We ran r2SCAN+rVV10 on SnSbSe₂Cl [C2/m, #12] and found that its V/N is 28.8 Å³/atom.
When Cu₂Au₆Ga [P4₂/mnm, #136] is calculated with r²SCAN, the net spin moment is 0.00 μB/atom.
We ran r2SCAN+rVV10 on K₂TeI₂Cl₄ [I4/m, #87] and found that its bulk modulus K is 14 GPa.
When Sr₅Bi₂O₂ [P4/mmm, #123] is calculated with the study of doping limits (r2SCAN, against HSE06's band edges), the n-type Fermi-level limit below EC is -0.76 eV and the p-type doping limit above the VBM is 0.47 eV.
When Mg6PdIn3 [P21/m] is calculated with r2SCAN+rVV10, the shear modulus is 12 GPa and the Young's modulus is 33 GPa.
We ran r²SCAN on Ba₂₄AgMo₇O₄₈ [P1̄, #2] and found that its mass density is 6.20 g/cm3, its signed distance to the hull of all other phases (positive above) is 22 meV per atom, its cohesive energy per atom is 5.52 eV per atom and its DOS at the Fermi level is 0.24 per eV per atom.
When a neutral O vacancy in Na2PdO2 [Immm] is calculated with r²SCAN, the change in total supercell magnetisation on introducing a vacancy is 0.00 μ_B.
When MgGaGeN₃ [Cc, #9] is calculated with r²SCAN (remark: no self-trapped carrier was found), the hole self-trapping energy is 0.00 eV.
When Fe2Mo3O8 [P63mc] is calculated with r2SCAN+U, the maximum on-site magnetic moment is 3.45 μ_B, the μ0M is 0.00 T and the lowest energy among non-FM spin configurations, referenced to FM is -8 meV per magnetic atom. Experimentally, Fe2Mo3O8 (P63mc) has an ordered moment of 4.61 μB (hexagonal polar, for Fe, 1.7 K, neutron powder diffraction).
When the Y₃Pt₄Ge₆ (014) surface [P2₁/m, #11] is calculated with r²SCAN, the r2SCAN-calculated energy of nondissociative adsorption of H₂ is -0.22 eV.
We ran r²SCAN on CsCeS2 [R-3m] and found that its mass density is 4.36 g/cm3, its signed distance to the hull of all other phases (positive above) is -138 meV per atom and its cohesive energy per atom is 4.77 eV per atom.
We ran r²SCAN on CsTi₄S₈ [R3̄m, #166] and found that its bulk modulus K is 27 GPa.